DFT results

Within vdW-DF2, NbAgAu3 (Cm) is found to have a density of states within about 0.4 eV of the Fermi level of 0.897 states/eV per atom and an energy of mixing from NbAu4 and NbAg4 in the I4/m structure of -40.56 meV/atom.
Within DFT-HSE06, yttrium cobalt platinum boride (Y2CoPtB) (P4/mmm, no. 123) ((110) in-plane biaxial strain of +3%, no out-of-plane cell relaxation) is found to have a density of states within about 0.2 eV of the Fermi level of 0.455 states/eV per atom, an energy relative to the unstrained cell of 27.19 meV/atom and a mean in-plane stress, positive in tension of 7.417 GPa.
Within DFT-r2SCAN, calcium magnesium antimonide (CaMg2Sb2) (P-3m1, no. 164) (+1% [11-20] uniaxial strain) is found to have a lattice constant a of 4.664 Å, a lattice constant c of 7.562 Å, a density of 3.848 g/cm³, a mean distance to the nearest neighbour of 2.933 Å, a shortest distance from Ca to its first shell of neighbours of 3.268 Å and a longest distance from Ca to its first shell of neighbours of 3.288 Å. Experiment gives unstrained CaMg2Sb2 (Al2CaSi2 type, P-3m1) a density of 3.95 g/cm³ (direct density measurement). Experiment gives unstrained CaMg2Sb2 (P-3m1) a = 4.649, c = 7.561 Å (polycrystal, powder X-ray diffraction).
Within DFT-PBEsol, radium zinc fluoride (Ra2ZnF6) (P-3m1, no. 164) (fixed Ba2ZnF6 cell) is found to have a calculated band gap of 5.68 eV.
Within DFT-PBEsol, Zr3Ta6B2C (C2/m) is found to have a density of states within about 0.4 eV of the Fermi level of 0.655 states/eV per atom, a highest zone-centre vibration of the computed cell of 729.9 cm⁻¹ and an energy of mixing from ZrTa2C and ZrTa2B in the Cmmm structure of -5.042 meV/atom.
Within DFT-r2SCAN, Cs2ThCl4IBr (Cm, no. 8) is found to have a mean electronic relative permittivity of 2.869 and a long-wavelength refractive index (mean over directions) of 1.694.
Within DFT-r2SCAN, MgZn3O2S2 (Pmm2) is found to have a volume of 13.5 Å³ per atom.
Within GW (G₀W₀@r2SCAN), Pb2Ge3SeTe4 (Imm2, no. 44) is found to have a calculated band gap of 0.73 eV.
ordered In0.2Al0.8P0.2As0.8 (R3m, no. 160) (+1.5% [0001] uniaxial strain) was studied in DFT-PBEsol, where its energy relative to the unstrained cell equals 1.970 meV/atom and its uniaxial stress, positive in tension equals 1.808 GPa.
Within SevenNet-l3i5 (machine-learned potential), B2NP (I-42d, no. 122) is found to have a formation energy of -0.31 eV per atom.
Within optB88-vdW, Ga4PSb3 (Cm) is found to have a density of states within about 0.2 eV of the Fermi level of 0.038 states/eV per atom.
Within DFT-r2SCAN, Ti4GaSn (P-6m2) (-4.5% biaxial strain in the (11-20) plane) is found to have a strain normal to the (11-20) plane of 2.947 %.
orthorhombic CaGeO3 perovskite (-0.5% [001] uniaxial strain) was studied in DFT-r2SCAN, where its energy relative to the unstrained cell equals 0.222 meV/atom and its uniaxial stress, positive in tension equals -1.365 GPa.
Within OFR2, Ba2ErPO6 (Fm-3m) (+1.6% uniaxial strain along [110]) is found to have a net magnetic moment of 0.30 μB per atom.
BaMnGe (P4/nmm) (at 1 GPa) was studied in DFT-PBEsol, where its volume equals 26.1 Å³ per atom. As measured, BaMnGe (P4/nmm) at ambient pressure has a volume of 26.93 Å³/atom (diffraction).
Within GAM, barium cadmium tantalum oxide (Ba3CdTa2O9) (P-3m1, no. 164) is found to have a volume of 15.2 Å³ per atom.